First-principles data

Formula  Symmetry  Functional  Remark  Result  measured
B2 Fe1 Ta2  No. 127  r2SCAN meta-GGA  -  pressure derivative of the highest mode frequency 3.3 cm-1/GPa; Grueneisen coefficient of the highest-lying vibrational mode 1.20; lowest Grüneisen parameter among modes from 50 cm-1 upward 1.1; bulk modulus B 271 GPa  -
half-Heusler ScNiSb  No. 216  r2SCAN meta-GGA  -  pressure derivative of the highest mode frequency 4.0 cm-1/GPa; Grueneisen coefficient of the highest-lying vibrational mode 1.83; lowest Grüneisen parameter among modes from 50 cm-1 upward 1.83; bulk modulus B 113 GPa  -
Co1 Pt7  No. 225  r2SCAN meta-GGA  -  pressure derivative of the highest mode frequency 2.1 cm-1/GPa; Grueneisen coefficient of the highest-lying vibrational mode 2.60; lowest Grüneisen parameter among modes from 50 cm-1 upward 1.9; bulk modulus B 257 GPa  -
α-CdCrO$_{4}$  -  r2SCAN meta-GGA  -  pressure derivative of the highest mode frequency 2.8 cm-1/GPa; Grueneisen coefficient of the highest-lying vibrational mode 0.15; lowest Grüneisen parameter among modes from 50 cm-1 upward -2.2; bulk modulus B 53 GPa  -
As7 In8 Sb1  No. 216  r2SCAN+rVV10  -  pressure derivative of the highest mode frequency 5.5 cm-1/GPa; Grueneisen coefficient of the highest-lying vibrational mode 1.47; lowest Grüneisen parameter among modes from 50 cm-1 upward -2.1; bulk modulus B 58 GPa  -
Mg1 Se5 Zn4  No. 156  r2SCAN meta-GGA  -  pressure derivative of the highest mode frequency 7.2 cm-1/GPa; Grueneisen coefficient of the highest-lying vibrational mode 1.30; lowest Grüneisen parameter among modes from 50 cm-1 upward -1.6; bulk modulus B 61 GPa  -
Ba5 P9  No. 43  r2SCAN+rVV10  -  pressure derivative of the highest mode frequency 8.3 cm-1/GPa; Grueneisen coefficient of the highest-lying vibrational mode 0.75; lowest Grüneisen parameter among modes from 50 cm-1 upward 0.29; bulk modulus B 43 GPa  -
Cu1 La1 O3  No. 40  r2SCAN meta-GGA  -  pressure derivative of the highest mode frequency 5.3 cm-1/GPa; Grueneisen coefficient of the highest-lying vibrational mode 0.98; lowest Grüneisen parameter among modes from 50 cm-1 upward 0.65; bulk modulus B 123 GPa  -
BaCoP2O7  P-1  r2SCAN+U  -  pressure derivative of the highest mode frequency 2.8 cm-1/GPa; Grueneisen coefficient of the highest-lying vibrational mode 0.12; lowest Grüneisen parameter among modes from 50 cm-1 upward -0.6; bulk modulus B 54 GPa  -
In1 N1 Sm3  No. 221  r2SCAN meta-GGA  -  pressure derivative of the highest mode frequency 8.2 cm-1/GPa; Grueneisen coefficient of the highest-lying vibrational mode 1.88; lowest Grüneisen parameter among modes from 50 cm-1 upward 0.4; bulk modulus B 86 GPa  -
Ge1 O4 Sn1  No. 65  r2SCAN meta-GGA  -  pressure derivative of the highest mode frequency 5.8 cm-1/GPa; Grueneisen coefficient of the highest-lying vibrational mode 1.61; lowest Grüneisen parameter among modes from 50 cm-1 upward -4.8; bulk modulus B 226 GPa  -
6H-perovskite Ba$_{3}$ZnRu$_{2}$O$_{9}$  -  r2SCAN meta-GGA  -  pressure derivative of the highest mode frequency 6.8 cm-1/GPa; Grueneisen coefficient of the highest-lying vibrational mode 1.08; lowest Grüneisen parameter among modes from 50 cm-1 upward -0.58; bulk modulus B 121 GPa  -
Co1 Ge1 Sc1  No. 62  r2SCAN meta-GGA  -  pressure derivative of the highest mode frequency 4.4 cm-1/GPa; Grueneisen coefficient of the highest-lying vibrational mode 1.70; lowest Grüneisen parameter among modes from 50 cm-1 upward 0.6; bulk modulus B 115 GPa  -
C14 NbCo$_{2}$  No. 194  r2SCAN meta-GGA  -  pressure derivative of the highest mode frequency 2.8 cm-1/GPa; Grueneisen coefficient of the highest-lying vibrational mode 1.62; bulk modulus B 193 GPa  -
elpasolite Cs$_{2}$NaScF$_{6}$  -  r2SCAN meta-GGA  -  pressure derivative of the highest mode frequency 7.7 cm-1/GPa; Grueneisen coefficient of the highest-lying vibrational mode 0.66; lowest Grüneisen parameter among modes from 50 cm-1 upward 0.48; bulk modulus B 41 GPa  -
H2 O6 S1 Th1  No. 62  r2SCAN meta-GGA  -  pressure derivative of the highest mode frequency -7.4 cm-1/GPa; Grueneisen coefficient of the highest-lying vibrational mode -0.10; lowest Grüneisen parameter among modes from 50 cm-1 upward -1.8; bulk modulus B 49 GPa  -
Ti5Si3  I4/mcm  r2SCAN meta-GGA  -  pressure derivative of the highest mode frequency 3.7 cm-1/GPa; Grueneisen coefficient of the highest-lying vibrational mode 1.13; lowest Grüneisen parameter among modes from 50 cm-1 upward 0.6; bulk modulus B 139 GPa  Ti5Si3 (P63/mcm): bulk modulus 140 GPa (single crystal, Hill average of elastic constants measured by resonance)
Ir1 Nb1 Si1  No. 62  r2SCAN meta-GGA  -  pressure derivative of the highest mode frequency 2.9 cm-1/GPa; Grueneisen coefficient of the highest-lying vibrational mode 1.67; lowest Grüneisen parameter among modes from 50 cm-1 upward 1.46; bulk modulus B 261 GPa  -
Hf6 O1  No. 148  r2SCAN meta-GGA  -  pressure derivative of the highest mode frequency 5.5 cm-1/GPa; Grueneisen coefficient of the highest-lying vibrational mode 1.73; lowest Grüneisen parameter among modes from 50 cm-1 upward 0.6; bulk modulus B 135 GPa  -
Ba1 O8 P2 Rh1  No. 12  r2SCAN meta-GGA  -  pressure derivative of the highest mode frequency 4.2 cm-1/GPa; Grueneisen coefficient of the highest-lying vibrational mode 0.23; lowest Grüneisen parameter among modes from 50 cm-1 upward -0.03; bulk modulus B 63 GPa  -
Be1 H4 O4 Sr1  No. 142  r2SCAN meta-GGA  -  pressure derivative of the highest mode frequency -1.7 cm-1/GPa; Grueneisen coefficient of the highest-lying vibrational mode -0.02; bulk modulus B 40 GPa  -
Ca5 O14 V3  No. 176  r2SCAN meta-GGA  In frozen waves, with the same functional and other k-points, the mode nearest to the one at 48 cm⁻¹ lies at 76, so that frequency is doubtful; In frozen waves, with the same functional and other k-points, the mode nearest to the one at 318 cm⁻¹ lies at 299, so that frequency is doubtful  pressure derivative of the highest mode frequency 2.6 cm-1/GPa; Grueneisen coefficient of the highest-lying vibrational mode 0.12; bulk modulus B 61 GPa  -
Cu1 F11 Na1 Zr2  No. 2  r2SCAN meta-GGA  -  pressure derivative of the highest mode frequency 4.9 cm-1/GPa; Grueneisen coefficient of the highest-lying vibrational mode 0.27; bulk modulus B 35 GPa  -
Cs2 Ni1 P2 S6  No. 14  r2SCAN+rVV10  -  pressure derivative of the highest mode frequency 5.1 cm-1/GPa; Grueneisen coefficient of the highest-lying vibrational mode 0.17; lowest Grüneisen parameter among modes from 50 cm-1 upward 0.01; bulk modulus B 20 GPa  -
LaZn5  P6/mmm  r2SCAN meta-GGA  -  pressure derivative of the highest mode frequency 5.2 cm-1/GPa; Grueneisen coefficient of the highest-lying vibrational mode 1.94; lowest Grüneisen parameter among modes from 50 cm-1 upward 1.2; bulk modulus B 80 GPa  -
NiInCr4Se8  F-43m  r2SCAN meta-GGA  -  pressure derivative of the highest mode frequency 5.1 cm-1/GPa; Grueneisen coefficient of the highest-lying vibrational mode 1.30; lowest Grüneisen parameter among modes from 50 cm-1 upward -0.1; bulk modulus B 73 GPa  -
CsCl-type TiRu  -  r2SCAN meta-GGA  -  pressure derivative of the highest mode frequency 2.3 cm-1/GPa; Grueneisen coefficient of the highest-lying vibrational mode 2.35; lowest Grüneisen parameter among modes from 50 cm-1 upward 2.35; bulk modulus B 230 GPa  -
AuBe5-type ZrNi5  F-43m  r2SCAN meta-GGA  -  pressure derivative of the highest mode frequency 4.0 cm-1/GPa; Grueneisen coefficient of the highest-lying vibrational mode 1.97; lowest Grüneisen parameter among modes from 50 cm-1 upward 0.3; bulk modulus B 197 GPa  -
K2NiF4-type Ba$_{2}$ZrO$_{4}$  -  r2SCAN meta-GGA  -  pressure derivative of the highest mode frequency 4.8 cm-1/GPa; Grueneisen coefficient of the highest-lying vibrational mode 1.05; lowest Grüneisen parameter among modes from 50 cm-1 upward -0.16; bulk modulus B 116 GPa  -
Hf1 O5 Te1  No. 15  r2SCAN meta-GGA  -  pressure derivative of the highest mode frequency 7.1 cm-1/GPa; Grueneisen coefficient of the highest-lying vibrational mode 1.66; lowest Grüneisen parameter among modes from 50 cm-1 upward -9.7; bulk modulus B 209 GPa  -
V2WSe4S2  P3m1  r2SCAN+rVV10  -  pressure derivative of the highest mode frequency 3.4 cm-1/GPa; Grueneisen coefficient of the highest-lying vibrational mode 0.26; lowest Grüneisen parameter among modes from 50 cm-1 upward 0.21; bulk modulus B 33 GPa  -
Au1 Y1  No. 63  r2SCAN meta-GGA  -  pressure derivative of the highest mode frequency 3.9 cm-1/GPa; Grueneisen coefficient of the highest-lying vibrational mode 2.20; lowest Grüneisen parameter among modes from 50 cm-1 upward 1.3; bulk modulus B 88 GPa  -